CuRbCs4O2Se (P4/mmm), Ba-on-Rb substitution (Ba_Rb), 1 out of 4 by DFT (r2SCAN) => substitution energy -0.6 eV
ZrHfAg2Sc2S8 (C2/m) by PET-OMat-S (machine-learned potential) => transverse speed of sound in a polycrystal 2.290 km/s, elastic Debye temperature 272.6 K
LiMnF4 (P21/c), (010) surface, 4.6 Å film by PBEsol+DMFT => largest lasting moment of a d shell in the paramagnet 3.927 μB, largest instantaneous moment of a d shell 3.979 μB
In5Rh (I4/mcm), Mg-on-In substitution (Mg_In) (10-fold site), 1 out of 20 by DFT (PBEsol) => density of states within about 0.4 eV of the Fermi level 0.426 states/eV per atom
BeRbI3 (C2/m), Te-on-I substitution (Te_I) (3-fold site), 1 out of 18 by HISS => computed widest gap near the Fermi level 2.754 eV, computed gap between filled and empty levels 2.018 eV, net spin moment of the cell 1 μB, largest spin moment on one atom 0.391 μB
beta-iron disilicide, Au-on-Fe substitution (Au_Fe) (site 2 of 2), 1 out of 8 by LAK (remark: doubtful: it includes the strain energy of another functional's geometry) => substitution energy 2.6 eV
AgC4NH3I (P-1) by DSH => computed widest gap near the Fermi level 3.896 eV, computed gap between filled and empty levels 3.896 eV; vs experimental value: optical gap 2.92 eV (powder, diffuse reflectance)
TiW2 (I4/mmm), neutral O interstitial, 27-atom cell by mBEEF => density of states within about 0.4 eV of the Fermi level 0.753 states/eV per atom
Ta4CoAl (P4/mcc), (110) surface, 8.8 Å film by DFT (r2SCAN) => mean distance to the nearest neighbour 2.525 Å, distance between the film's outermost nuclei 7.734 Å, shortest distance between two atoms 2.445 Å
wolframite-type ScTaO4 (P2/c), Re substituting for Sc, 1 in 4 by DFT (r2SCAN) => lattice constant a 4.796 Å, lattice constant b 5.716 Å, lattice constant c 5.127 Å, mean distance from the doped site to its 6 nearest neighbours 2.073 Å, change in volume per atom -0.122 %
AlGa5N4P2 (R3), Fe-on-Ga substitution (Fe_Ga) (next to 4 N), 1 out of 10 by DFT (PBEsol) => computed gap between filled and empty levels 0.099 eV
Sc4TeSe5 (C2) by OFR2 => mean electron effective mass 1.27 m_e
Ni3Pt4Fe2 (C2/m) by DFT (r2SCAN) (remark: doubtful: it includes the strain energy of another functional's geometry) => formation energy -0.2 eV/atom
Sn3Nb4Ca4Ge (Amm2) by DFT (r2SCAN) => density of states within about 0.4 eV of the Fermi level 0.582 states/eV per atom, energy of mixing from CaNbGe and CaNbSn in the I4/mmm structure 7.359 meV/atom
SnCuMgS4 (Imma), Sb-on-Mg substitution (Sb_Mg), 1 out of 4 by DFT (r2SCAN) => density of states within about 0.4 eV of the Fermi level 0.437 states/eV per atom
NiSrGe3 (I4mm), neutral Ge monovacancy (V_Ge) (6-fold site), pure-element reservoirs, 25-atom supercell by DFT (r2SCAN) => formation energy 1.3 eV
Zn3Mg2Se3Te2 (Cm), neutral Te-on-Se antisite defect (Te_Se) (site 3 of 3), pure-element reservoirs, 30-atom supercell by MACE-MPA-0 (machine-learned potential) => formation energy 0.8 eV
Ti8C4O3 (C2/m), Si substituting for C (site 3 of 3), 1 in 8 by r2SCAN+SOC (remark: doubtful: it includes the strain energy of another functional's geometry) => substitution energy 4.0 eV
AlAg2 (C2/c) by vdW-DF2 (remark: doubtful: it includes the strain energy of another functional's geometry) => formation energy 0.1 eV/atom
WK3S4 (I-43m) by r2SCAN+SOC => density of states within about 0.4 eV of the Fermi level 0.552 states/eV per atom
AgF (silver(I) fluoride) (P6_3/mmc), neutral F monovacancy (V_F), F-rich environment, 36 atoms per supercell by hybrid DFT (HSE06) (remark: doubtful: it includes the strain energy of another functional's geometry) => formation energy 2.8 eV
Sc3CoPd2 (P4/mmm), Ni substituting for Co, 1 in 4 by DFT (PBEsol) => substitution energy -0.2 eV
Cu5Au, (10-10) slab, film thickness ca. 12 Å, Miller–Bravais indices {11-20} in the hexagonal parent, Ni substitution at the outermost Cu positions by DFT (r2SCAN) (remark: doubtful) => work function 4.5 eV
MgS2 (R-3m), (11-20) slab, film thickness 7.9 Å by DFT (PBEsol) => ionization energy 5.2 eV